{"formula": "PtPdSi2", "sg": "Pmn21", "xc": "MACE-MPA-0 (machine-learned potential)", "G_H [GPa]": 64.80, "VRH Young's modulus [GPa]": 172.0}
{"formula": "antifluorite K2Se", "xc": "DFT-r2SCAN", "G_H [GPa]": 8.65, "VRH Young's modulus [GPa]": 22.34, "C11 [GPa]": 30.66, "C12 [GPa]": 11.39, "C44 [GPa]": 8.05, "ν_VRH": 0.291}
{"formula": "anatase-type SnO2", "sg": "I41/amd", "xc": "MACE-MPA-0 (machine-learned potential)", "G_H [GPa]": 42.36, "VRH Young's modulus [GPa]": 113.7, "C11 [GPa]": 234.4, "C12 [GPa]": 53.20, "C13 [GPa]": 88.74, "C33 [GPa]": 155.6, "measured": "SnO2 (P42/mnm): shear modulus 101.8 GPa (single crystal, average of measured elastic constants), Young's modulus 230 GPa (typical, dense ceramic)"}
{"formula": "TaNbN", "sg": "P31m", "xc": "PET-MAD-S 1.6 (machine-learned potential)", "G_H [GPa]": 97.91, "VRH Young's modulus [GPa]": 257.1, "C11 [GPa]": 348.3, "C12 [GPa]": 142.3, "C13 [GPa]": 187.2, "C33 [GPa]": 330.1}
{"formula": "Hf2Zr2S3Se5", "sg": "P3m1", "xc": "MACE-MPA-0+D3(BJ) (machine-learned potential)", "G_H [GPa]": 23.88, "VRH Young's modulus [GPa]": 58.76, "C11 [GPa]": 124.9, "C12 [GPa]": 20.56, "C13 [GPa]": 8.53, "C33 [GPa]": 44.41}
{"formula": "Zr2VZn3", "sg": "R-3m", "xc": "PET-OMat-S (machine-learned potential)", "G_H [GPa]": 38.50, "VRH Young's modulus [GPa]": 102.0, "frequency of the highest optical mode at Γ in the computed cell [cm^-1]": 287.5, "alloy formation enthalpy from the Fd-3m parent compounds ZrV2 and ZrZn2 [meV atom⁻¹]": 55.67, "ν_VRH": 0.325, "longitudinal sound velocity v_l (polycrystalline) [km/s]": 4.603}
{"formula": "PdAuSn8", "sg": "C222", "xc": "PET-OMAD-S (machine-learned potential)", "G_H [GPa]": 12.40, "VRH Young's modulus [GPa]": 34.84}
{"formula": "Mg2Zn2SnSiO8", "sg": "Imm2", "xc": "MACE-MPA-0+D3(BJ) (machine-learned potential)", "G_H [GPa]": 63.40, "VRH Young's modulus [GPa]": 168.4, "frequency of the highest optical mode at Γ in the computed cell [cm^-1]": 746.8, "alloy formation enthalpy from the F-43m parent compounds Mg4SnSiO8 and Zn4SnSiO8 [meV atom⁻¹]": -6.231, "ν_VRH": 0.328, "longitudinal sound velocity v_l (polycrystalline) [km/s]": 7.038}
{"formula": "Li2ZnCdP2", "sg": "P-4m2", "xc": "PET-OMat-S (machine-learned potential)", "G_H [GPa]": 43.16, "VRH Young's modulus [GPa]": 103.0, "C11 [GPa]": 115.3, "C12 [GPa]": 23.15, "C13 [GPa]": 29.44, "C33 [GPa]": 108.4}
{"formula": "CaPbHfTiO6", "sg": "Pm", "xc": "MACE-MPA-0 (machine-learned potential)", "G_H [GPa]": 46.90, "VRH Young's modulus [GPa]": 124.4, "frequency of the highest optical mode at Γ in the computed cell [cm^-1]": 798.5, "ν_VRH": 0.327, "longitudinal sound velocity v_l (polycrystalline) [km/s]": 5.089, "aggregate shear-wave velocity V_S [km/s]": 2.582}
{"formula": "Al2Ga4P2As3Sb", "sg": "Cm", "xc": "PET-MAD-S 1.6 (machine-learned potential)", "G_H [GPa]": 40.76, "VRH Young's modulus [GPa]": 101.8, "frequency of the highest optical mode at Γ in the computed cell [cm^-1]": 385.0, "alloy formation enthalpy from the Cm parent compounds Ga6P2As3Sb and Al6P2As3Sb [meV atom⁻¹]": 2.294, "ν_VRH": 0.249, "empirical Vickers hardness estimate [GPa]": 6.155}
{"formula": "Ge3SnSi2N8", "sg": "Pm", "xc": "PET-OMat-S (machine-learned potential)", "G_H [GPa]": 71.17, "VRH Young's modulus [GPa]": 186.6, "frequency of the highest optical mode at Γ in the computed cell [cm^-1]": 1006, "alloy formation enthalpy from the Pm parent compounds Ge3Si3N8 and Ge3Sn3N8 [meV atom⁻¹]": 28.39, "ν_VRH": 0.311, "empirical Vickers hardness estimate [GPa]": 10.75}